Calculations on Sr3MnFeO7 (Cmmm, no. 65) with r²SCAN yield a volume per atom of 12.2 Å³/atom.
With BEEF-vdW, we obtain for ordered Hg0.75Mg0.25S (Amm2, no. 38) a volume per atom of 26.6 Å³/atom.
With r²SCAN+SOC, we obtain for Lu3Pb7 (Cmmm, no. 65) a volume per atom of 27.4 Å³/atom.
Calculations on PbZrPI (R3m, no. 160) with MS0 yield a volume per atom of 30.3 Å³/atom.
With PBEsol, we obtain for ordered CaAgBiSe1.5S1.5 (Pm, no. 6) a volume per atom of 24.9 Å³/atom.
With HSE06, we obtain for gamma-Ge3N4 (Fd-3m) (-1.6% biaxial strain in the (110) plane) a volume per atom of 9.6 Å³/atom.
Calculations on MoFeIr2 (P4/mmm, no. 123) with PBEsol yield a volume per atom of 13.3 Å³/atom.
With HSE06, we obtain for USSe (Pnma, no. 62) a volume per atom of 22.1 Å³/atom.
With LDA, we obtain for Ir3Co (I4/mmm, no. 139) (+1% uniaxial strain along [001]) (remark: doubtful) a volume per atom of 12.9 Å³/atom.
Calculations on Ti2GaN (P63/mmc, no. 194) (+1.5% uniaxial strain along [0001]) with PBEsol yield a volume per atom of 12.7 Å³/atom.
With LDA, we obtain for FeI4 (I-42m) a volume per atom of 33.2 Å³/atom.
With PET-OMat-S (machine-learned potential), we obtain for Sr2Au4AgSn3 (P-4m2, no. 115) (+1% biaxial strain in the (001) plane) a volume per atom of 25.5 Å³/atom.
With PET-OMat-S (machine-learned potential), we obtain for copper iron disulfide (P-4m2, no. 115) a volume per atom of 17.7 Å³/atom. Measurements on it find a volume of 18.03 Å³/atom (diffraction).
With HSE06, we obtain for CrNiF6 (R-3) (-1% biaxial strain in the (0001) plane) a volume per atom of 12.1 Å³/atom.
With r²SCAN, we obtain for Nb2Mn3Pt (P63/mmc, no. 194) a volume per atom of 13.7 Å³/atom.
With PET-MAD-S 1.6 (machine-learned potential), we obtain for SrAuAl2Ge (I4mm, no. 107) (at 1.5 GPa) a volume per atom of 20.5 Å³/atom.
Calculations on bcc molybdenum with AM05 yield a volume per atom of 15.3 Å³/atom. Measurements on Mo (Im-3m) find a volume of 15.59 Å³/atom (diffraction).
Calculations on Y2Mo2O7 (Fd-3m) (+1.6% uniaxial strain along [001]) with PBEsol yield a volume per atom of 12.1 Å³/atom. When unstrained Y2Mo2O7 (Fd-3m) is measured, the volume is 12.17 Å³/atom (diffraction).
Calculations on La2NiVO6 (R-3, no. 148) (at 4.5 GPa) with r²SCAN+rVV10 yield a volume per atom of 11.4 Å³/atom.
Calculations on As2Te5 (C2/m, no. 12) (+1% biaxial strain in the (100) plane) with rev-vdW-DF2 yield a volume per atom of 30.9 Å³/atom.
With PBEsol, we obtain for BaTiRuO6 (P312, no. 149) a volume per atom of 14.5 Å³/atom.
With EAM (force field), we obtain for Mg2PdAl (P4/mmm, no. 123) (remark: doubtful: it relaxed to a cell whose proportions differ from the given one's by over 8%) a volume per atom of 18.5 Å³/atom.
Calculations on HfZr4CN4 (R3m, no. 160) (+1% uniaxial strain along [1-100]) with PBEsol yield a volume per atom of 12.0 Å³/atom.
With r²SCAN, we obtain for KNp2Te6 (Immm, no. 71) a volume per atom of 35.6 Å³/atom.